HfN$_2$Nb [P-6m2, no. 187] was studied in r2SCAN, where its heat of formation equals -1.54 eV per atom.

CHfNTi [P3m1, no. 156] was studied in LDA (remark: doubtful: it includes the strain energy of another functional's geometry), where its heat of formation equals -1.34 eV per atom.

Within PBEsol, BeZn2Se3 [I-4m2] is found to have a heat of formation of -0.69 eV per atom.

Within PBE, Al$_3$AsP$_2$ [P3m1, no. 156] is found to have a heat of formation of -0.58 eV per atom.

CN$_2$Nb$_2$Ta [P-6m2, no. 187] was studied in r2SCAN, where its heat of formation equals -1.01 eV per atom.

Within r2SCAN, Al$_2$CuNi [P4/mmm, no. 123] is found to have a heat of formation of -0.47 eV per atom.

Within MACE-MPA-0 (machine-learned potential), GeHfSiZr [P4/mmm, no. 123] is found to have a heat of formation of -0.64 eV per atom.

N$_2$VW [P-6m2, no. 187] was studied in PBEsol, where its heat of formation equals -0.90 eV per atom.

CsCl-type IrGa [Pm-3m] was studied in r2SCAN, where its heat of formation equals -0.44 eV per atom. In experiments on it, the formation enthalpy is -86.6 kJ/mol (298 K, direct synthesis calorimetry).

Within r2SCAN, TiRhAl2 [P4/mmm] is found to have a heat of formation of -0.69 eV per atom.

In$_3$NP$_2$ [P3m1, no. 156] was studied in SevenNet-0 (machine-learned potential), where its heat of formation equals 0.03 eV per atom.

Within SevenNet-l3i5 (machine-learned potential), sodium plumbite [I4/mmm, no. 139] is found to have a heat of formation of -0.97 eV per atom.

CsCl-type CaPd [Pm-3m] was studied in optB88-vdW, where its heat of formation equals -0.76 eV per atom.

Within PBEsol, AuIn2 [Fm-3m] is found to have a heat of formation of -0.25 eV per atom. When AuIn2 (Fm-3m) is measured, the formation enthalpy is -18 kcal/mol (298.15 K).

Within PET-MAD-S 1.6 (machine-learned potential), Hf3CN2 [P-3m1] is found to have a heat of formation of -1.70 eV per atom.

fluorite-type SnO2 [Fm-3m] was studied in PBE, where its heat of formation equals -1.38 eV per atom. In experiments on SnO2 (rutile, P42/mnm), the formation enthalpy is -138.8 kcal/mol.

Mo$_2$N$_2$TaW [P4mm, no. 99] was studied in revPBE, where its heat of formation equals -0.34 eV per atom.

AgIn$_3$ [P-6m2, no. 187] was studied in optB88-vdW, where its heat of formation equals 0.06 eV per atom.

Ir$_2$PtRh [P4/mmm, no. 123] was studied in r2SCAN, where its heat of formation equals 0.25 eV per atom.

Within PBEsol, calcium digermanide [I4/mmm, no. 139] is found to have a heat of formation of -0.21 eV per atom.

Within PW91, CaNi2Ge2 [I4/mmm] (remark: doubtful: it includes the strain energy of another functional's geometry) is found to have a heat of formation of -0.52 eV per atom.

C$_2$Ta$_2$TiV [P3m1, no. 156] was studied in revPBE, where its heat of formation equals -0.56 eV per atom.

Within PBEsol, WTaN2 [P3m1] is found to have a heat of formation of -0.49 eV per atom.

Within PBEsol, SrAl2Si2 [P-3m1] is found to have a heat of formation of -0.31 eV per atom.

Within PBEsol, In2PN [P-4m2] is found to have a heat of formation of 0.03 eV per atom.

C$_2$NbTi [P4/mmm, no. 123] was studied in PBE, where its heat of formation equals -0.79 eV per atom.

Within WC, silver hexachloroplatinate [Fm-3m, no. 225] is found to have a heat of formation of -0.41 eV per atom.

Within PBEsol, HfPtRuSi$_2$ [I-4m2, no. 119] is found to have a heat of formation of -0.83 eV per atom.

Within PBE, AgRh$_3$ [Pm-3m, no. 221] is found to have a heat of formation of 0.28 eV per atom.

Within PET-OMAD-S (machine-learned potential), In$_2$Li$_3$ [R-3m, no. 166] is found to have a heat of formation of -0.33 eV per atom. As measured, it has a formation enthalpy of -130.5 kJ/mol (298 K, solution calorimetry in liquid tin).

Within PBE, AlCu$_2$Ru [F-43m, no. 216] is found to have a heat of formation of -0.16 eV per atom.

CuPt$_2$ [P-3m1, no. 164] was studied in rVV10, where its heat of formation equals -0.09 eV per atom.